{"formula": "trigonal BaLaNi2Bi2", "sg": "P-3m1", "xc": "HSE06 hybrid DFT", "remark": "without LO-TO splitting", "highest optical phonon frequency at Γ [cm⁻¹]": 173}
{"formula": "alpha-O", "sg": "C2/m", "xc": "HSE06+D3(BJ)", "remark": "without LO-TO splitting", "highest optical phonon frequency at Γ [cm⁻¹]": 1694}
{"formula": "tetragonal AgMg2GaO4", "sg": "I-42m", "xc": "PET-OMAD-S (machine-learned potential)", "remark": "without LO-TO splitting", "highest optical phonon frequency at Γ [cm⁻¹]": 625}
{"formula": "BaPdSnSi2", "sg": "I4mm", "case": "+1.5% shear strain between [001] and [110]", "xc": "r2SCAN meta-GGA", "remark": "without LO-TO splitting", "highest optical phonon frequency at Γ [cm⁻¹]": 279}
{"formula": "monoclinic Sn3GeO8", "sg": "C2/m", "xc": "GGA-PBEsol", "remark": "without LO-TO splitting", "highest optical phonon frequency at Γ [cm⁻¹]": 751}
{"formula": "hexagonal MgNi2Zn3", "sg": "P6/mmm", "xc": "r2SCAN meta-GGA", "remark": "without LO-TO splitting", "highest optical phonon frequency at Γ [cm⁻¹]": 323}
{"formula": "tetragonal CO2", "sg": "P42/mnm", "case": "under an applied pressure of 2 GPa", "xc": "HSE06+D3", "remark": "without LO-TO splitting", "highest optical phonon frequency at Γ [cm⁻¹]": 2436, "lab value": "CO2 (alpha-CO2 (cubic), Pa-3): highest zone-centre phonon 2344 cm⁻¹ (film, 65 K, infrared transmission spectroscopy)"}
{"formula": "orthorhombic Ga4PNSb2", "sg": "Amm2", "xc": "HSE06 hybrid DFT", "remark": "without LO-TO splitting", "highest optical phonon frequency at Γ [cm⁻¹]": 484}
{"formula": "orthorhombic ZrRuSi", "sg": "Pnma", "xc": "PET-OMAD-S (machine-learned potential)", "remark": "without LO-TO splitting", "highest optical phonon frequency at Γ [cm⁻¹]": 396}
{"formula": "tetragonal HfZr2Ru3", "sg": "P4/mmm", "case": "-1.5% uniaxial strain parallel to [001]", "xc": "MACE-MPA-0 (machine-learned potential)", "remark": "without LO-TO splitting", "highest optical phonon frequency at Γ [cm⁻¹]": 246}
{"formula": "rhombohedral GeBiTe3", "sg": "R-3", "xc": "rVV10", "remark": "without LO-TO splitting", "highest optical phonon frequency at Γ [cm⁻¹]": 264}
{"formula": "monoclinic TiRhCu", "sg": "C2/c", "case": "(010)-plane biaxial strain: +1.5%", "xc": "GGA-PBEsol", "remark": "without LO-TO splitting", "highest optical phonon frequency at Γ [cm⁻¹]": 274}
{"formula": "Cu2B2S3Se", "sg": "C2", "case": "+2% biaxial strain in the (001) plane", "xc": "GGA-PBEsol", "remark": "without LO-TO splitting", "highest optical phonon frequency at Γ [cm⁻¹]": 623}
{"formula": "CdZn4S3Te2", "sg": "R3m", "case": "at 1 GPa", "xc": "MACE-MPA-0 (machine-learned potential)", "remark": "without LO-TO splitting", "highest optical phonon frequency at Γ [cm⁻¹]": 296}
{"formula": "orthorhombic Ag3Pt5", "sg": "Amm2", "case": "lattice fixed to that of Ag3Au5", "xc": "r2SCAN meta-GGA", "remark": "without LO-TO splitting", "highest optical phonon frequency at Γ [cm⁻¹]": 155}
{"formula": "spinel Mg2GeO4", "case": "-1.5% uniaxial strain parallel to [001]", "xc": "r2SCAN meta-GGA", "remark": "without LO-TO splitting", "highest optical phonon frequency at Γ [cm⁻¹]": 777, "lab value": "unstrained Mg2GeO4 (Fd-3m): highest zone-centre phonon 777 cm⁻¹ (powder, Raman)"}
{"formula": "tetragonal HfAu2Ga", "sg": "P4/mmm", "xc": "HSE06 hybrid DFT", "remark": "without LO-TO splitting", "highest optical phonon frequency at Γ [cm⁻¹]": 144}
{"formula": "CoPt2Ni", "sg": "P2/m", "case": "+2.4% biaxial strain in the (001) plane, other dimensions held", "xc": "EAM (force field)", "remark": "without LO-TO splitting", "highest optical phonon frequency at Γ [cm⁻¹]": 229}
{"formula": "tetragonal LuAsO4", "sg": "I41/a", "xc": "r2SCAN+D3(BJ)-ATM", "remark": "without LO-TO splitting", "highest optical phonon frequency at Γ [cm⁻¹]": 828, "lab value": "LuAsO4 (I41/amd): highest zone-centre phonon 905 cm⁻¹ (polarised Raman)"}
{"formula": "cubic ScPdNi4", "sg": "F-43m", "case": "-1.5% uniaxial strain parallel to [110]", "xc": "GGA-PBEsol", "remark": "without LO-TO splitting", "highest optical phonon frequency at Γ [cm⁻¹]": 385}
{"formula": "hexagonal HfPtSi", "sg": "P-62m", "xc": "MACE-MPA-0 (machine-learned potential)", "remark": "without LO-TO splitting", "highest optical phonon frequency at Γ [cm⁻¹]": 372}
{"formula": "hexagonal ScTe", "sg": "P63/mmc", "case": "(0001)-plane biaxial strain: -0.8%", "xc": "PET-OMat-S (machine-learned potential)", "remark": "without LO-TO splitting", "highest optical phonon frequency at Γ [cm⁻¹]": 213}
{"formula": "Be3ZnS3Se", "sg": "R3m", "xc": "r2SCAN meta-GGA", "remark": "without LO-TO splitting", "highest optical phonon frequency at Γ [cm⁻¹]": 620}
{"formula": "tetragonal CuO", "sg": "P42/mmc", "case": "lattice fixed to that of AgO", "xc": "MACE-MPA-0 (machine-learned potential)", "remark": "without LO-TO splitting", "highest optical phonon frequency at Γ [cm⁻¹]": 312, "lab value": "unstrained CuO (monoclinic (tenorite), C2/c): highest zone-centre phonon 625 cm⁻¹ (powder, 300 K, Raman spectroscopy)"}